| Compound | Symmetry | System | Method | Remark | Result | experiment |
|---|---|---|---|---|---|---|
| Sc5AlN6 | C2/m | - | DFT-PBEsol | - | volume 10.8 Å³/atom | - |
| trigonal CdSiNSb | P3m1 | at 0.5 GPa | PBE+D3(BJ) | - | theoretical band gap 0.00 eV | - |
| cubic Mg3Ag2Se4 | P-43m | - | LAK | - | lowest optical phonon at the zone centre (negative if imaginary) -48.53 cm⁻¹ | - |
| tetragonal PbSrZr2O6 | I-42m | - | MACE-MPA-0 (machine-learned potential) | - | volume 14.5 Å³/atom | - |
| orthorhombic TiW | Cmmm | +1.5% uniaxial strain along [010] | DFT-PBE | without LO-TO splitting | highest zone-center phonon frequency 228 cm-1 | - |
| trigonal Co5PdNi4 | P3m1 | -1.5% biaxial strain in the (0001) plane | DFT-PBEsol | - | volume 10.7 Å³/atom | - |
| β-ZnP2O6 | - | -1% uniaxial strain along [100] | DFT-PBEsol | - | lattice constant a 7.603 Å; lattice constant b 7.681 Å; lattice constant c 16.48 Å; density 3.084 g/cm³; mean distance to the nearest neighbour 1.562 Å; shortest distance from O to its first shell of neighbours 1.487 Å | ZnP2O6 (Cc): a = 7.635, b = 7.608, c = 16.335 Å (single crystal, 293 K, single-crystal X-ray diffraction, on the paper's own axes); unstrained ZnP2O6 (amorphous): density 2.88 g/cm³ (melt-quenched glass) |
| RuMoWTiO8 | Pm | - | DFT-PBEsol | - | volume 10.7 Å³/atom | - |
| tetragonal TiNbN2 | P4/mmm | +1.5% biaxial strain in the (001) plane | revTPSS | - | density of states within about 0.2 eV of the Fermi level 0.475 states/eV per atom; mean Fermi velocity 7.720 10⁵ m/s | - |
| hexagonal Mn2SbCl | P-6m2 | - | MACE-MPA-0 (machine-learned potential) | - | formation energy -0.07 eV/atom | - |
| orthorhombic Sc2GaN3 | Immm | - | MACE-MPA-0 (machine-learned potential) | - | volume 10.9 Å³/atom | - |
| rhombohedral BaTiO3 | - | +2% biaxial strain in the (0001) plane | PET-MAD-S 1.6+D3(BJ) (machine-learned potential) | - | volume 13.3 Å³/atom | unstrained BaTiO3 (R3m): volume 12.84 Å³/atom (diffraction) |